First-principles data

PtAgCuCo (Pmmm) was studied in PET-OMat-S (machine-learned potential) (remark: without LO-TO splitting), where its top optical phonon equals 212 cm⁻¹.
Within PBEsol+D3(BJ), LaSO (No. 64) (remark: doubtful) is found to have a hole mass (harmonic mean over directions) of 0.880 m_e.
Within MACE-MPA-0+D3(BJ) (machine-learned potential), ScN (P63/mmc) is found to have a bulk modulus of 177 GPa. Experiment gives ScN (Fm-3m) a bulk modulus of 221 GPa (powder, synchrotron XRD in a diamond anvil cell to 53.9 GPa).
Ti3Al5 (Pmmm) (+3% biaxial strain in the (001) plane) was studied in MACE-MPA-0 (machine-learned potential), where its volume equals 16 Å³ per atom.
Ag2AlGaS4 (I-4) was studied in DFT (PBE) (remark: without LO-TO splitting), where its top optical phonon equals 411 cm⁻¹.
Hf2CN (R-3m) (+1% biaxial strain in the (0001) plane) was studied in DFT (PBEsol), where its density of states within about 0.2 eV of the Fermi level equals 0.221 states/eV per atom, its mean Fermi velocity equals 9.033 10⁵ m/s and its mean in-plane stress, positive in tension equals 5.557 GPa.
Within DFT (PBE), La2NCl3 (No. 72) is found to have a computed band gap of 3.4 eV.
A two-dimensional crystal of SiS2 (on the lattice of GeS2) was studied in HSEsol, where its computed smallest direct gap equals 3.158 eV.
Within DFT (PBE), Al3Co2NbTi2 (No. 25) is found to have a density of states within about 0.2 eV of the Fermi level of 0.865 states/eV per atom, a spin polarisation near the Fermi level of 13.22 % and a largest spin moment on one atom of 0.681 μB.
Within DFT (PBE), IrPt3Si4 (I4mm) is found to have a volume of 15 Å³ per atom.
Within PBE+D3, LiZnN (F-43m) (+1.6% biaxial strain in the (110) plane, other dimensions held) (remark: without LO-TO splitting) is found to have a top optical phonon of 506 cm⁻¹.
Al4Pt (No. 68) was studied in DFT (PBEsol), where its volume equals 18 Å³ per atom.
GaScIn2O6 (No. 187) was studied in DFT (PBEsol), where its volume equals 12 Å³ per atom.
Within DFT (PBEsol), Hf2Au3Ga3 (Amm2) (-0.8% uniaxial strain along [001]) is found to have a density of states within about 0.2 eV of the Fermi level of 0.506 states/eV per atom, an energy relative to the unstrained cell of 0.403 meV/atom and a uniaxial stress, positive in tension of -0.866 GPa.
Within MACE-MPA-0 (machine-learned potential), CoTe (P63/mmc) (+1.5% biaxial strain in the (0001) plane, other dimensions held) (remark: without LO-TO splitting) is found to have a top optical phonon of 214 cm⁻¹.
Within DFT (PBEsol), In3GaCdZnO8 (No. 160) is found to have a shear modulus (Hill average) of 53.38 GPa, a Young's modulus (Hill average) of 143.1 GPa, an elastic constant C11 of 231.9 GPa, an elastic constant C12 of 119.0 GPa and an elastic constant C13 of 101.6 GPa.
Within PBE+D3(BJ), In2O2ClBr (Pmm2) (+2.25% shear strain between [100] and [001]) is found to have a lowest optical phonon at the zone centre (negative if imaginary) of 52.12 cm⁻¹ and a mean electronic relative permittivity of 3.946.
Within DFT (PBE), ordered Sn0.2Si0.8C (No. 160) (+2.25% shear strain between [1-100] and [0001]) is found to have a hole mass (harmonic mean over directions) of 0.614 m_e, an energy relative to the unstrained cell of 2.283 meV/atom and a shear stress of 2.806 GPa.
Within LAK, W4S5Se3 (P1) (remark: doubtful: it includes the strain energy of another functional's geometry) is found to have an energy of formation of -0.7 eV per atom.
Within r2SCAN meta-GGA, hexagonal La2O3 is found to have a volume of 16 Å³ per atom. Experimentally, La2O3 (Ia-3) has a volume of 18.62 Å³/atom (diffraction).
NbYB4 (No. 47) was studied in PET-OMAD-S (machine-learned potential), where its bulk modulus equals 207 GPa.
ordered Sn0.75Si0.25Se2 (No. 164) (-2.25% biaxial strain in the (0001) plane) was studied in PET-MAD-S 1.6+D3(BJ) (machine-learned potential), where its volume equals 24 Å³ per atom.
Zn2EuNa (No. 123) (at 2 GPa) was studied in PET-OMat-S (machine-learned potential), where its volume equals 23 Å³ per atom.
Within DFT-LDA, TaSi4C3Ge2 (No. 156) (at 2 GPa) is found to have a computed band gap of 0.0 eV.